crystal, symmetry, system, experimental value, method, result
39R-carborundum, -, +0.75% uniaxial strain parallel to [0001], "unstrained SiC (cubic, F-43m): smallest direct gap 6.0 eV (300 K)", DFT-PBEsol, calculated smallest direct gap 2.830 eV
MgGe2O4, "Imma, no. 74", -, -, MACE-MPA-0 (machine-learned potential), lowest optical phonon at the zone centre (negative if imaginary) 128.8 cm⁻¹
B2 RuTa, -, -, "a = 3.187 Å (diffraction); RuTa (L1_0, P4/mmm): density 14.83 g/cm³", DFT-PBEsol, lattice constant a 3.141 Å; density 15.11 g/cm³; mean distance to the nearest neighbour 2.720 Å
W3NbSSe7, "P3m1, no. 156", +2% uniaxial strain parallel to [1-100], -, PBE+D3(BJ), "energy relative to the unstrained cell 4.079 meV/atom; uniaxial stress, positive in tension 3.389 GPa"